Computed values

RuIr₂Cu [P4/mmm] by HSEsol -> electronic DOS in a window of about ±0.2 eV centered on the Fermi energy 0.589 states/eV per atom, mean Fermi speed 6.446 10⁵ m/s, Voigt–Reuss–Hill shear modulus 183.2 GPa, E_Hill 461.1 GPa, C11 665.1 GPa, C12 128.8 GPa
K₂MgGeSe₄ [I4̄2m], (110) plane strained biaxially by +3.6% by LMBJ -> computed bandgap 2.68 eV
IrGe₂ [I4/mcm] by HISS+SOC -> electronic DOS in a window of about ±0.2 eV centered on the Fermi energy 0.240 states/eV per atom, ΔE (vs. Fm3̄m phase) 87.31 meV/atom
AuAlSe2 [P42/m] by HSE06 -> computed minimum direct band gap 4.089 eV
CoPdSi [F-43m] by LDA -> electronic DOS in a window of about ±0.2 eV centered on the Fermi energy 0.638 states/eV per atom, mean Fermi speed 4.277 10⁵ m/s
ZrZnAg₂ [I4̄m2] by PET-OMAD-S (machine-learned potential) -> Voigt–Reuss–Hill shear modulus 29.99 GPa, E_Hill 82.78 GPa, C11 175.2 GPa, C12 62.45 GPa, C13 107.7 GPa, C33 130.7 GPa
Ta₂VCo₂Ru [C2/m] by MACE-MPA-0 (machine-learned potential) -> minimum optical phonon frequency ω_min at the Γ point (imaginary modes negative) 79.77 cm⁻¹
LaSc₃O₆ [R3] by PBEsol -> Voigt–Reuss–Hill shear modulus 71.11 GPa, E_Hill 185.6 GPa, C11 289.7 GPa, C12 138.7 GPa, C13 99.99 GPa
C₂H₃AgClN [P2₁/m] by rVV10 -> computed bandgap 3.12 eV
NaHS [I4/m], +2.4% biaxial strain in the (001) plane by SevenNet-0 (machine-learned potential) -> strain energy per atom 2.374 meV/atom, mean biaxial stress (tension positive) 0.807 GPa
GaAl₂B₂N₅ [Imm2] by optPBE-vdW -> formation energy from the elements -1.02 eV/atom
Zr₂Co [I4/mcm] by HSE06 -> electronic DOS in a window of about ±0.4 eV centered on the Fermi energy 0.712 states/eV per atom
Ag₃Cu [I4/mmm] by r2SCAN -> electrical resistivity at 300 K 2.3 uOhm cm
Sr₂BeSb₂ [Cmc2₁] by revTPSS -> electronic DOS in a window of about ±0.2 eV centered on the Fermi energy 0.093 states/eV per atom
CsCdTlCl₆ [P312] by rev-vdW-DF2 (remark: without LO-TO splitting) -> top zone-centre optical mode 236 cm⁻¹
Sr₂Sn₄Sb₃As [Cm] by PET-OMAD-S (machine-learned potential) -> minimum optical phonon frequency ω_min at the Γ point (imaginary modes negative) 41.12 cm⁻¹
Mg₃Hf₄Zr₂ [P1̄], at 4 GPa by AM05 -> electronic DOS in a window of about ±0.2 eV centered on the Fermi energy 0.600 states/eV per atom
TaVPd10 [C2/m] by r2SCAN -> magnetic moment 0.15 μ_B/atom
MgSnSiO₅ [Cc] by TASK -> conduction-band effective mass 0.49 m₀
Ni₂AuSn [Fm3̄m] by LDA -> K0 191 GPa
Ag₂Al₂STe₃ [C2] by PET-OMAD-S (machine-learned potential) -> K0 49 GPa
BaCaAuGa [R3m] by r2SCAN+SOC -> electronic DOS in a window of about ±0.2 eV centered on the Fermi energy 0.629 states/eV per atom
CsK₃H₄ [I4/mmm] by r2SCAN+D3(BJ) -> minimum optical phonon frequency ω_min at the Γ point (imaginary modes negative) 53.05 cm⁻¹, mean clamped-ion dielectric constant 2.696, static refractive index n(0) averaged over directions 1.642, Δn (ne − no) -0.009
K2NiF4-type Ba₂ZrO₄ by PBEsol -> volume 16.6 A^3/atom; vs measured: volume = 17.16 Å³/atom (diffraction)
In₃Ga₂P₄As [Imm2], (001) plane strained biaxially by -0.5% by HSE06 -> computed minimum direct band gap 1.360 eV, strain energy per atom 0.416 meV/atom, mean biaxial stress (tension positive) -0.559 GPa
HfSiO4 [I41/amd], -1% biaxial strain in the (100) plane by WC -> volume 10.6 A^3/atom; vs measured: unstrained HfSiO4 (I41/amd): volume = 10.73 Å³/atom (diffraction)
CdP₂ (cadmium diphosphide) [Pna2₁] by r2SCAN -> unit-cell parameter a 9.935 Å, unit-cell parameter b 5.432 Å, unit-cell parameter c 5.200 Å, density ρ 4.127 g/cm^3, mean nearest-neighbour (NN) spacing 2.299 Å; vs measured: a = 9.9, b = 5.408, c = 5.171 Å (diffraction, on the paper's own axes), density = 4.19 g/cm³ (α, single crystal, directly measured density)
Co6Zn3Si2Ge [Cmmm], +2% biaxial strain in the (001) plane by HSE06 -> computed bandgap 0.00 eV
Ga6N2P3As [P3m1], +3% biaxial strain in the (0001) plane, other dimensions held by r2SCAN -> computed bandgap 0.00 eV
MgHgCdS₃ [Imm2] by r2SCAN+D3(BJ)-ATM -> ε(0) 11.1
CaMoSe₄ [I4₁/a] by r2SCAN -> computed minimum direct band gap 0.363 eV
Cs₂RuO₂Cl₄ [I4/mmm] by LDA -> volume 25.4 A^3/atom